First-principles data

compound; space group; case; experiment; method; remark; result
CaCdBr4; No. 10; 2D form, 3 layers; -; HSE06@PBE; -; IP 8.1 eV
TaNbC; -; (11-20) slab, about 9 Å thick; -; DFT-r2SCAN; -; work function φ 3.4 eV
TiNiSi2; P4/mmm; neutral Ni vacancy, 32-atom cell; -; DFT-PBE; -; near-Fermi-level density of states (DOS, window half-width ≈ 0.4 eV) 0.493 states/eV per atom
indium mononitride (11-20) surface; -; 3.6 Å film; -; PBE+D3(BJ); doubtful: it includes the strain energy of another functional's geometry; surface energy σ 1.3 J m-2
Li3LaCSe; No. 156; -; -; HSE06@PBE; -; calculated direct gap E_g,dir 2.727 eV
Nb4TaC4N; Amm2; -; -; DFT (LDA); doubtful: it includes the strain energy of another functional's geometry; ΔH_mix relative to Nb4TaN5 (Amm2) and Nb4TaC5 (Amm2) -13.33 meV/atom
B2CSe; -; 2D form; -; PBE0@PBE; -; calculated VBM–CBM gap 2.0 eV
NbVO5; No. 9; point defect N(O) (site 5 of 5), 10% N; -; DFT-PBE; -; "calculated widest gap in the density of states around E_F 0.869 eV; calculated HOMO-LUMO gap 0.139 eV"
IrCo4; No. 12; -; -; DFT-PBE; -; V/N 12 Å³ per atom
SnC; Pnnm; (001) surface, 7.1 Å film; -; DFT-PBE; -; near-Fermi-level density of states (DOS, window half-width ≈ 0.2 eV) 0.273 states/eV per atom
titanium(IV) oxide; No. 152; -; TiO2 (P42/mnm): volume 10.41 Å³/atom (diffraction); Buckingham (force field); -; V/N 21 Å³ per atom
Mg4Sb2O (001) surface; No. 139; 21.6 Å film; -; DFT-PBEsol; -; "mean distance to the closest neighbouring atom 2.396 Å; geometric slab thickness excluding atomic radii 18.82 Å; smallest interatomic separation 2.157 Å"
ZrVSe4; No. 7; neutral vanadium self-interstitial, 24-atom cell; -; AM05; -; "near-Fermi-level density of states (DOS, window half-width ≈ 0.4 eV) 0.451 states/eV per atom; DOS spin polarization near E_F 71.94 %; M_tot per cell 8.835 Bohr magnetons; highest spin moment of any atom 2.133 Bohr magnetons"
ordered ZnS0.5Se0.5; No. 115; -; -; PBE+D3(BJ); -; "calculated widest gap in the density of states around E_F 1.689 eV; calculated HOMO-LUMO gap 1.689 eV"
In2AlGaSe2Te2; No. 6; -; -; PBE+D3(BJ); -; mean interlayer distance 8.362 Å
ordered MoS0.5Se1.5; No. 8; 2D form, 2 layers; -; PBE+D3(BJ); -; energy of cleavage 0.6 J m-2